When TaSi5C5Sn (P3m1) is calculated with PBEsol, the density is 5.485 g/cm³, the mean nearest-neighbour distance is 1.957 Å, the lattice parameter a is 3.136 Å, the c-axis lattice parameter is 17.78 Å and the mean distance between the tantalum site and the 4 closest atoms is 2.661 Å.
When cristobalite-type BPO4 (I-4) (+0.5% uniaxial strain along [100]) is calculated with r2SCAN (remark: doubtful), the hole effective mass (harmonic mean over directions) is 3.653 mₑ.
As measured, unstrained CsCl (Pm-3m) has a volume of 34.84 Å³/atom (diffraction). When α-CsCl (Pm-3m) (-0.75% biaxial strain in the (110) plane) is calculated with PET-OMAD-S+D3(BJ) (machine-learned potential), the cell volume per atom is 31.2 Å3/atom.
When Ba2ZrPbO6 (P4/mmm) (P4/mmm order with 67% unlike pairs) is calculated with PBE, the cell volume per atom is 15.8 Å3/atom.
We ran r2SCAN on Al₅Cu₃Pt₂ (P4/mmm, No. 123) ((001) biaxial strain, ε = +0.75%) (remark: doubtful) and found that its electronic density of states near the Fermi level (within about 0.2 eV) is 0.264 states/eV per atom.
We ran LDA on C15 W₂Hf (Fd3̄m, No. 227) (remark: without LO-TO splitting) and found that its highest Γ-point phonon frequency is 283 1/cm.
We ran rev-vdW-DF2 on RhAsF (P3m1) (at 2 GPa) and found that its lattice parameter a is 3.470 Å, its c-axis lattice parameter is 4.479 Å, its density is 6.997 g/cm³, its mean nearest-neighbour distance is 2.349 Å and its mean distance between the rhodium site and the 6 closest atoms is 2.361 Å.
We ran PBE on CoNiCu2 (Pmm2) (+2% uniaxial strain along [100]) and found that its electronic density of states near the Fermi level (within about 0.2 eV) is 0.915 states/eV per atom, its spin polarization near the Fermi level is -57.55 %, its maximum local spin moment is 1.796 Bohr magnetons and its energy difference ΔE with respect to the unstrained lattice is 2.154 meV atom⁻¹.
We ran HSE06@PBE on SnGeO₂ (Cmc2₁, No. 36) and found that its calculated bandgap energy is 2.27 eV.
When Sn₂GeSiO₈ (Pmmm, No. 47) ((100) biaxial strain, ε = +1%) is calculated with rigid-ion Morse (force field), the energy difference ΔE with respect to the unstrained lattice is 2.833 meV atom⁻¹ and the half-trace of the in-plane stress tensor (compression negative) is 4.259 GPa.
We ran EAM (force field) on Cu₂Co (I4/mmm, No. 139) and found that its cell volume per atom is 11.6 Å3/atom.
We ran MACE-MPA-0 (machine-learned potential) on Sc₂ZnO₄ (Fd3̄m, No. 227) and found that its VRH shear modulus G is 70.02 GPa, its VRH Young's modulus is 183.0 GPa, its C11 is 224.4 GPa, its C12 is 124.6 GPa, its C44 is 87.83 GPa and its Hill-averaged Poisson ratio is 0.307.